{"compound": "Hf2RuSi2", "space_group": "C2/m", "system": "neutral Hf vacancy (15-fold site), 30-atom cell", "method": "SOGGA", "density of states within about 0.4 eV of the Fermi level [states/eV per atom]": 0.517}
{"compound": "Bi2SrO4", "space_group": "C2/m", "system": "lutetium atom occupying a strontium lattice site (LuSr), substituted fraction x = 1/4", "method": "r2SCAN+D3(BJ)", "theoretical widest gap near the Fermi level [eV]": 2.721, "theoretical gap between filled and empty levels [eV]": 0.000}
{"compound": "LuAlTa2O8", "space_group": "P2", "method": "r2SCAN", "hole mass (harmonic mean over directions) [m_e]": 1.711, "shear modulus (Hill average) [GPa]": 71.77, "Young's modulus (Hill average) [GPa]": 192.7, "Poisson's ratio (Hill average)": 0.343, "longitudinal speed of sound in a polycrystal [km/s]": 5.958, "transverse speed of sound in a polycrystal [km/s]": 2.915}
{"compound": "GaS (gallium(II) sulfide)", "space_group": "R-3m", "system": "tellurium atom occupying a gallium lattice site (TeGa), substituted fraction x = 1/14", "method": "rVV10", "substitution energy [eV]": 3.5}
{"compound": "ZnSb2Te", "space_group": "R3m", "system": "bromine atom occupying a tellurium lattice site (BrTe), substituted fraction x = 1/7", "method": "LDA", "remark": "doubtful: it includes the strain energy of another functional's geometry", "substitution energy [eV]": -0.4}
{"compound": "ordered Cd0.4Zn0.6Se", "space_group": "R3m", "system": "(11-20) facet, 4.1 Å thick film", "method": "r2SCAN", "surface energy [J/m2]": 0.3}
{"compound": "InIr4Sr2Ge3", "space_group": "P-4m2", "system": "neutral iridium monovacancy (VIr) (site 1 of 3), 30-atom supercell, referenced to the pure elements", "method": "PBEsol", "formation energy [eV]": 1.4}
{"compound": "Sn3Zr5S", "space_group": "P63/mcm", "system": "neutral zirconium-on-tin antisite (ZrSn), 36-atom supercell, referenced to the pure elements", "method": "HSE06", "remark": "doubtful: it includes the strain energy of another functional's geometry", "formation energy [eV]": 2.6}
{"compound": "Pt3SeS5", "system": "isolated sheet", "method": "rev-vdW-DF2", "remark": "doubtful", "ionization energy [eV]": 6.2}
{"compound": "HfS3", "space_group": "P21/m", "system": "Co substituting for S (site 1 of 3), 1 in 24", "method": "HSE06+D3(BJ)", "theoretical widest gap near the Fermi level [eV]": 1.192, "theoretical gap between filled and empty levels [eV]": 1.192, "net spin moment of the cell [μB]": 1, "largest spin moment on one atom [μB]": 1.711, "measured": "undoped HfS3 (ZrSe3 type, P21/m): optical gap = 2.8 eV (optical absorption)"}
{"compound": "Fe4PtPd2Ni3", "space_group": "P4mm", "system": "(110) surface, 3.7 Å film", "method": "PBEsol", "theoretical band gap [eV]": 0.0}
{"compound": "GaNi2P", "space_group": "P21/c", "system": "(010) facet, 8.4 Å thick film", "method": "r2SCAN", "mean distance to the nearest neighbour [Å]": 2.254, "distance between the film's outermost nuclei [Å]": 7.964, "shortest distance between two atoms [Å]": 2.142}
{"compound": "Ga2AlIn2Sc2N7", "space_group": "Cm", "method": "HSE06+BSE", "refractive index at 589 nm with excitons": 2.912}
{"compound": "RbNaPb2As2", "space_group": "P3m1", "method": "MACE-MPA-0 (machine-learned potential)", "bulk modulus [GPa]": 22}
{"compound": "GeS (germanium monosulfide)", "space_group": "R3m", "system": "(11-20) facet, 9.4 Å thick film", "method": "HSE06@PBE", "electron affinity [eV]": 3.8, "measured": "GeS (Pnma): electron affinity = 4.11 eV (photoemission ionisation energy minus band gap)"}
{"compound": "Ta4Mo2C5", "space_group": "C2", "method": "r2SCAN", "formation energy [eV/atom]": -0.5}
{"compound": "RbCrCl3", "space_group": "C2/c", "system": "Bi substituting for Cr (site 2 of 2), 1 in 8", "method": "HSE06", "remark": "not the ground state", "lattice constant a [Å]": 12.49, "lattice constant b [Å]": 7.148, "lattice constant c [Å]": 13.50, "mean distance from the doped site to its 4 nearest neighbours [Å]": 2.742, "change in volume per atom [%]": 4.355}
{"compound": "Y6AsPSb4", "space_group": "Cmmm", "method": "r2SCAN-L", "volume [Å³/atom]": 28}
{"compound": "Hg2Cd2SSe3", "space_group": "P3m1", "system": "neutral sulfur-on-selenium antisite (SSe) (site 1 of 3), 32-atom supercell, referenced to the pure elements", "method": "MACE-MPA-0 (machine-learned potential)", "formation energy [eV]": 0.0}
{"compound": "HgNa3F6", "space_group": "R3", "system": "indium atom occupying a mercury lattice site (InHg), substituted fraction x = 1/4", "method": "r2SCAN+D3(BJ)+SOC", "remark": "doubtful: the average over energy may be far from the value at the Fermi level itself, and can even change the other way", "density of states within about 0.4 eV of the Fermi level [states/eV per atom]": 0.415}
{"compound": "Al2RhLa", "space_group": "Cmcm", "system": "(001) facet, 10.9 Å thick film", "method": "v2-sregTM", "density of states within about 0.2 eV of the Fermi level [states/eV per atom]": 0.645}
{"compound": "ZnCuW2S8", "space_group": "C2", "method": "r2SCAN+rVV10", "formation energy [eV/atom]": -0.4}
{"compound": "AgCN4H4", "space_group": "P-1", "system": "neutral hydrogen monovacancy (VH) (site 3 of 4), 40-atom supercell", "method": "r2SCAN+D3(BJ)", "net spin moment of the cell [μB]": 1}
{"compound": "AlCr2Ti2C3 MAX phase", "system": "manganese atom occupying a chromium lattice site (MnCr), x_Mn = 25%", "method": "PBEsol", "density of states within about 0.4 eV of the Fermi level [states/eV per atom]": 0.501, "spin polarisation near the Fermi level [%]": 3.38, "net spin moment of the cell [μB]": 4.12, "largest spin moment on one atom [μB]": 1.596}
{"compound": "PdSbF6", "space_group": "Fm-3m", "method": "r2SCAN", "volume [Å³/atom]": 19}
{"compound": "Pd7Ru", "space_group": "Fm-3m", "system": "neutral ruthenium monovacancy (VRu), 32-atom cell, Ru-rich growth conditions", "method": "HSE06", "remark": "doubtful: it includes the strain energy of another functional's geometry", "formation energy [eV]": 0.1}
{"compound": "RuY7I12", "space_group": "R-3", "system": "zirconium atom occupying an yttrium lattice site (ZrY) (6-fold site), substituted fraction x = 1/14", "method": "r2SCAN", "density of states within about 0.4 eV of the Fermi level [states/eV per atom]": 0.387, "largest spin moment on one atom [μB]": 1.532}
{"compound": "cubic potassium cesium antimonide", "method": "r2SCAN", "theoretical widest gap near the Fermi level [eV]": 1.575, "theoretical gap between filled and empty levels [eV]": 1.575, "measured": "band gap = 1.0 eV (cubic, p-type photocathode)"}
{"compound": "PdAu3", "space_group": "P63/mmc", "system": "Co substituting for Pd, 1 in 6", "method": "HSE06", "remark": "doubtful", "substitution energy [eV]": 0.1}
{"compound": "VTiMnSe4", "space_group": "P1", "system": "ruthenium atom occupying a titanium lattice site (Ru_Ti), substituted fraction x = 1/4", "method": "PBEsol", "density of states within about 0.4 eV of the Fermi level [states/eV per atom]": 0.547, "net spin moment of the cell [μB]": 0.028, "largest spin moment on one atom [μB]": 3.700}
{"compound": "NaBC", "space_group": "P-6m2", "system": "Ga substituting for B, 1 in 12", "method": "LDA", "remark": "doubtful: it includes the strain energy of another functional's geometry", "substitution energy [eV]": 2.6}
{"compound": "W2Ta3", "space_group": "I4/mmm", "method": "r2SCAN", "lattice constant a [Å]": 3.242, "lattice constant c [Å]": 16.22}